[r2SCAN] Ca2AgIn8 (space group P4/mmm): a-axis length = 4.804 Å, unit-cell parameter c = 12.07 Å
[r2SCAN] ordered Sn0.5Si2Ge1.5C (space group Cm, #8), Al_Si defect (next to 2 C), on 1 of 12 sublattice sites: a-axis length = 6.385 Å, b-axis length = 18.52 Å, unit-cell parameter c = 3.541 Å, average distance from the dopant site to its 2 nearest neighbors = 2.129 Å, per-atom volume change ΔV/V_0 = 0.668 %
[r2SCAN] Zr5Sb3As (space group P63/mcm, #193), Bi_Sb defect, on 1 of 12 sublattice sites: a-axis length = 8.651 Å, unit-cell parameter c = 5.947 Å, average distance from the dopant site to its 13 nearest neighbors = 3.250 Å, per-atom volume change ΔV/V_0 = 0.455 %
[r2SCAN] Mg6Pd2Zn (space group P-3m1): a-axis length = 4.624 Å, unit-cell parameter c = 8.633 Å
[PBEsol] gadolinium fluorosulfide (GdSF) (space group P4/nmm, #129), Cl_S defect, on 1 of 8 sublattice sites: a-axis length = 3.802 Å, unit-cell parameter c = 6.813 Å, average distance from the dopant site to its 13 nearest neighbors = 3.058 Å, per-atom volume change ΔV/V_0 = 0.641 %
[r2SCAN] SrPb2Ti3O9 (space group Pm): a-axis length = 5.694 Å, b-axis length = 3.887 Å, unit-cell parameter c = 8.817 Å
[PBEsol] TmC3O6H3 (space group R3m, #160): a-axis length = 10.34 Å, unit-cell parameter c = 3.900 Å
[r2SCAN] titanium molybdenum nitride (TiMoN2) (space group P-3m1, #164), C_N defect, on 1 of 18 sublattice sites: a-axis length = 2.870 Å, unit-cell parameter c = 5.539 Å, average distance from the dopant site to its 6 nearest neighbors = 2.155 Å, per-atom volume change ΔV/V_0 = 0.462 %
[r2SCAN] potassium indium telluride (KInTe2) (space group I4/mcm, #140): a-axis length = 8.730 Å, unit-cell parameter c = 7.388 Å [measured: a = 8.598, c = 7.312 Å (296 K, diffraction)]
[HSE06] Li2CdSiSe4 (space group I-42m): a-axis length = 5.750 Å, unit-cell parameter c = 11.57 Å, density = 4.081 g/cm³, average nearest-neighbor distance = 2.392 Å, average bond length from Se to its 4 closest atoms = 2.503 Å
[r2SCAN] SrAu4Sn intermetallic (space group F-43m, #216), Li_Au defect, on 1 of 16 sublattice sites: a-axis length = 7.998 Å, average distance from the dopant site to its 6 nearest neighbors = 2.642 Å, per-atom volume change ΔV/V_0 = -0.917 %
[r2SCAN] potassium niobate (KNbO3) (space group Amm2, #38), Ca_K defect, on 1 of 6 sublattice sites: a-axis length = 3.991 Å, b-axis length = 5.648 Å, unit-cell parameter c = 5.656 Å, average distance from the dopant site to its 12 nearest neighbors = 2.769 Å, per-atom volume change ΔV/V_0 = -2.029 %
[HSE06+D3] lithium cadmium iodide (LiCdI3) (space group C2/m, #12): a-axis length = 14.67 Å, b-axis length = 4.330 Å, unit-cell parameter c = 12.00 Å, density = 4.370 g/cm³, average nearest-neighbor distance = 2.805 Å, conventional unit-cell parameter β = 93.93 deg
[r2SCAN] cubic BaNbO3, Ti_Nb defect, Ti doping level: 12.5%: a-axis length = 4.087 Å, average distance from the dopant site to its 6 nearest neighbors = 2.034 Å, per-atom volume change ΔV/V_0 = -0.939 %
[r2SCAN] NbAu2 intermetallic (space group P6/mmm, #191), Li_Au defect, on 1 of 18 sublattice sites: a-axis length = 4.643 Å, unit-cell parameter c = 2.735 Å, average distance from the dopant site to its 11 nearest neighbors = 2.826 Å, per-atom volume change ΔV/V_0 = -1.090 %
[r2SCAN] lead cadmium sulfide (Pb2CdS3) (space group P-3m1, #164): a-axis length = 4.097 Å, unit-cell parameter c = 10.06 Å
[HSE06] gallium vanadate (GaVO4) (space group Cmcm, #63): a-axis length = 5.558 Å, b-axis length = 8.233 Å, unit-cell parameter c = 6.043 Å, density = 4.436 g/cm³, average nearest-neighbor distance = 1.737 Å, separation of the closest pair of atoms = 1.634 Å
[r2SCAN] Cr4Ga intermetallic (space group I4/m, #87): a-axis length = 6.390 Å, unit-cell parameter c = 2.888 Å
[PBEsol] FeCoAl2 intermetallic (space group I41/amd, #141): a-axis length = 5.659 Å, unit-cell parameter c = 11.35 Å
[r2SCAN] rubidium rhenium bromide (Rb2ReBr6) (space group Fm-3m, #225) (remark: not the ground state): a-axis length = 10.59 Å [measured: a = 10.49 Å (K2PtCl6 type, X-ray powder diffraction)]
[r2SCAN] niobium sulfide (Nb2S) (space group C2/m, #12), Se_S defect (site 1 of 2), on 1 of 12 sublattice sites: a-axis length = 13.77 Å, b-axis length = 3.374 Å, unit-cell parameter c = 9.189 Å, average distance from the dopant site to its 6 nearest neighbors = 2.675 Å, per-atom volume change ΔV/V_0 = 0.652 %
[r2SCAN] WAl4 intermetallic (space group P1, #1), Cu_Al defect (site 5 of 7), on 1 of 24 sublattice sites: a-axis length = 5.175 Å, b-axis length = 5.218 Å, unit-cell parameter c = 9.137 Å, average distance from the dopant site to its 13 nearest neighbors = 2.850 Å, per-atom volume change ΔV/V_0 = -1.489 %
[r2SCAN] MnRh2S4 (space group I41/amd), Al substituting for Rh, 1 in 8: a-axis length = 7.085 Å, unit-cell parameter c = 10.02 Å, average distance from the dopant site to its 6 nearest neighbors = 2.401 Å, per-atom volume change ΔV/V_0 = 0.254 %
[PBEsol] chromium cobalt carbide (Cr2CoC) (space group Pnma, #62): a-axis length = 5.132 Å, b-axis length = 6.449 Å, unit-cell parameter c = 4.424 Å, density = 7.936 g/cm³, average nearest-neighbor distance = 1.983 Å, separation of the closest pair of atoms = 1.922 Å
[r2SCAN] Co5Pt3Pd2 intermetallic (space group P4/mmm, #123), Au_Co defect (next to 4 Co, 4 Pd and 4 Pt), Au doping level: 10% (remark: doubtful: the cells may be in different spin or electronic states, so their differences needn't come from the stated change): a-axis length = 2.703 Å, unit-cell parameter c = 18.68 Å
[PBEsol] Mg2NiAu4 intermetallic (space group I4/mmm, #139): a-axis length = 5.495 Å, unit-cell parameter c = 7.896 Å
[PBEsol] Cu2Sb-type manganese aluminum germanide, Mg_Al defect, on 1 of 8 sublattice sites: a-axis length = 3.841 Å, unit-cell parameter c = 5.906 Å, average distance from the dopant site to its 9 nearest neighbors = 2.701 Å, per-atom volume change ΔV/V_0 = 1.047 %
[r2SCAN] Sr2VN3 (space group C2/c), Ti substituting for V, 1 in 4: a-axis length = 5.735 Å, b-axis length = 11.03 Å, unit-cell parameter c = 12.35 Å, average distance from the dopant site to its 4 nearest neighbors = 1.903 Å, per-atom volume change ΔV/V_0 = 1.429 %
[r2SCAN] Mg2Rh (space group P-62m): a-axis length = 7.451 Å, unit-cell parameter c = 3.141 Å
[r2SCAN] TiMo6 (space group C2/m): a-axis length = 7.716 Å, b-axis length = 4.454 Å, unit-cell parameter c = 6.879 Å, density = 9.443 g/cm³, average nearest-neighbor distance = 2.694 Å, average bond length from Ti to its 8 closest atoms = 2.745 Å
[PBEsol] MoMn2B4 (space group Immm): a-axis length = 2.992 Å, b-axis length = 3.046 Å, unit-cell parameter c = 12.75 Å, density = 7.118 g/cm³, average nearest-neighbor distance = 1.954 Å, separation of the closest pair of atoms = 1.785 Å
[HSE06] Cd8Zn6SeS13 (space group C2, #5): a-axis length = 5.679 Å, b-axis length = 40.31 Å, unit-cell parameter c = 5.679 Å